SrTiO3 (I4/m) was studied in GGA-PBEsol, where its calculated smallest valence-to-conduction band gap at the same k-point equals 2.921 eV. Experimentally, SrTiO3 (Pm-3m) has a smallest direct gap of 3.85 eV (spectroscopic ellipsometry at room temperature).
CoPd3 (P4/nmm) (same cell size and shape as CoNi3) was studied in GGA-PBEsol, where its B0 equals 695 GPa.
Within MACE-MPA-0 (machine-learned potential), ZnHg3Te4 (P-43m) is found to have a B0 of 36 GPa.
PdNb2S6 (C2/m) (-1% [010] uniaxial strain) was studied in rVV10, where its DOS within ~0.2 eV of EF equals 0.178 states/eV per atom, its energy relative to the unstrained structure equals 0.943 meV per atom and its uniaxial stress (tension positive) equals -1.507 GPa.
Mg5BeSSe5 (R3) was studied in HSE, where its lowest Γ-point phonon frequency excluding acoustic modes (imaginary reported as negative) equals 66.12 cm^-1.
SrCaP4 (C2) (under an applied pressure of 3 GPa) was studied in HSE (remark: doubtful: the k-mesh, or the interpolation on it, may be too coarse), where its DOS within ~0.2 eV of EF equals 0.166 states/eV per atom.
Within GGA-PBEsol, FePt6Ag (P4/mmm) is found to have a DOS within ~0.2 eV of EF of 0.930 states/eV per atom, a spin polarization ratio near the Fermi energy of -7.41 %, a largest local spin magnetic moment μ_spin of 3.185 Bohr magnetons and an orbital magnetic moment of the most magnetic element of 0.053 Bohr magnetons.
alpha-cristobalite germanium dioxide (+1.6% (100) biaxial strain) was studied in r²SCAN, where its conduction-band effective mass equals 0.45 m₀.